Calculated properties

DFT-LDA gives the (100) surface of HfIrGe (Pnma) (12.9 Å film) (remark: doubtful: it includes the strain energy of another functional's geometry) a surface energy per unit area of 2.3 J m-2. r2SCAN meta-GGA predicts that Cs₂CaZn₂SeS₃ (Cm, No. 8) has a volume of 28 Å³/atom. DFT (PBEsol) gives TaRh (101) (P4/mmm, No. 123) (4.6 Å thin film) a DOS within ~0.2 eV of EF of 1.237 states/eV per atom. PET-OMAD-S (machine-learned potential) predicts that CdBiS₂Cl (C2/m, No. 12) (remark: without LO-TO splitting) has a highest-frequency Γ mode without LO–TO splitting of 317 cm⁻¹. Experimentally, ZrW2O8 (P213) has a volume of 17.44 Å³/atom (diffraction). HSE06+D3 gives ZrW2O8 (P-3m1) a volume of 17 Å³/atom. r2SCAN meta-GGA gives Hᵢ[0] in Zr₆CoSe₂ (P31m, No. 157) (vs. pure elements, 27 atoms/cell) a formation energy of -0.3 eV. optPBE-vdW gives Mg_{Ga} (next to 1 P and 3 Sb) in InGa₃P₃Sb (P3m1, No. 156) (substituted fraction x = 1/12) (remark: doubtful: the moment doesn't fit the electron count, so bands are partly filled on this k-mesh) a M_tot per cell of 0.652 μ_B and a maximum spin magnetic moment on a single atom of 0.076 μ_B. vdW-DF-C09 gives Mo_{Mg} in post-perovskite MgGeO₃ (substituted fraction x = 1/6) (remark: doubtful: it includes the strain energy of another functional's geometry) a substitution energy E_sub of 6.0 eV. AM05 predicts that Cd₃SnSe₄ (I4̄2m, No. 121) has an average electron effective mass of 0.32 m_e. rVV10 gives KSnFI₂ (P2₁/m, No. 11) (remark: doubtful) an average electron effective mass of 0.64 m_e. r2SCAN meta-GGA predicts that Nb₄Pt (100) (C2/m, No. 12) (6.6 Å thin film) has a DOS within ~0.2 eV of EF of 1.401 states/eV per atom. r2SCAN meta-GGA predicts that Nᵢ[0] in YPdAl (Pnma, No. 62) (vs. pure elements, 24 atoms/cell) has a formation energy of -1.1 eV.